DFT results

RbBa₃S₄ in Pm3̄m by DFT-r2SCAN => maximum local magnetic moment 0.29 μB, magnetic polarization J 0.04 T, absolute value of the spin polarization at EF 98 %, lowest energy among non-FM spin configurations, referenced to FM 7 meV per magnetic atom
GdTa₃H₈ in Pm3̄m by DFT-r2SCAN => maximum local magnetic moment 6.83 μB, magnetic polarization J 0.00 T, absolute value of the spin polarization at EF 0.0 %, lowest energy among non-FM spin configurations, referenced to FM -10 meV per magnetic atom
Fe₂CoRh in Fm3̄m by DFT-PBE => maximum local magnetic moment 3.01 μB, magnetic polarization J 2.00 T, absolute value of the spin polarization at EF 71 %, lowest energy among non-FM spin configurations, referenced to FM 101 meV per magnetic atom
LaNiF6 in P-1 by r2SCAN+U => maximum local magnetic moment 0.92 μB, magnetic polarization J 0.00 T, lowest energy among non-FM spin configurations, referenced to FM -1 meV per magnetic atom
Zr₂Fe₁₂P₇ in P6̄ by DFT-r2SCAN (remark: the magnetic order is undecided) => maximum local magnetic moment 2.36 μB, magnetic polarization J 0.00 T, absolute value of the spin polarization at EF 0.0 %, lowest energy among non-FM spin configurations, referenced to FM -64 meV per magnetic atom
TlFe₃Te₃ in P2₁/m by DFT-r2SCAN => maximum local magnetic moment 3.04 μB, magnetic polarization J 0.00 T, absolute value of the spin polarization at EF 0.0 %, lowest energy among non-FM spin configurations, referenced to FM -5 meV per magnetic atom
2H-tantalum disulfide in P6₃/mmc by r2SCAN+rVV10 => maximum local magnetic moment 0.32 μB, magnetic polarization J 0.00 T, lowest energy among non-FM spin configurations, referenced to FM -30 meV per magnetic atom
YbTe₂ in P4/nmm by r2SCAN+rVV10 (remark: the magnetic order is undecided) => maximum local magnetic moment 0.37 μB, magnetic polarization J 0.00 T, absolute value of the spin polarization at EF 0.0 %, lowest energy among non-FM spin configurations, referenced to FM -2 meV per magnetic atom
cubic perovskite NaOsO₃ by DFT-r2SCAN => maximum local magnetic moment 0.98 μB, magnetic polarization J 0.00 T, lowest energy among non-FM spin configurations, referenced to FM -172 meV per magnetic atom [measured: NaOsO3 (perovskite, Pnma): ordered moment 1 μB (for Os)]
YPaS2 in R-3m by DFT-r2SCAN => maximum local magnetic moment 0.48 μB, magnetic polarization J 0.08 T, absolute value of the spin polarization at EF 8 %, lowest energy among non-FM spin configurations, referenced to FM 6 meV per magnetic atom
LiUCl₆ in R3̄ by r2SCAN+rVV10 (remark: the magnetic order is undecided) => maximum local magnetic moment 1.09 μB, magnetic polarization J 0.06 T, lowest energy among non-FM spin configurations, referenced to FM 0.0 meV per magnetic atom
Re₂BeAlSi₂ in P4mm by DFT-r2SCAN => maximum local magnetic moment 0.23 μB, magnetic polarization J 0.12 T, absolute value of the spin polarization at EF 75 %, lowest energy among non-FM spin configurations, referenced to FM 10.5 meV per magnetic atom
BaMgGa in P6̄2m by DFT-r2SCAN => maximum local magnetic moment 0.32 μB, magnetic polarization J 0.00 T, absolute value of the spin polarization at EF 0.0 %, lowest energy among non-FM spin configurations, referenced to FM -61 meV per magnetic atom
BaAuGe in P6₃/mmc by r2SCAN+rVV10 (remark: the magnetic order is undecided) => maximum local magnetic moment 0.04 μB, magnetic polarization J 0.02 T, absolute value of the spin polarization at EF 16 %
Gd₂Ni₃B₆ in Cmmm by DFT-r2SCAN => maximum local magnetic moment 6.99 μB, magnetic polarization J 1.48 T, absolute value of the spin polarization at EF 31 %, lowest energy among non-FM spin configurations, referenced to FM 12 meV per magnetic atom
BaInO3 in Pm-3m by DFT-r2SCAN => maximum local magnetic moment 0.33 μB, magnetic polarization J 0.15 T, absolute value of the spin polarization at EF 100 %, lowest energy among non-FM spin configurations, referenced to FM 22 meV per magnetic atom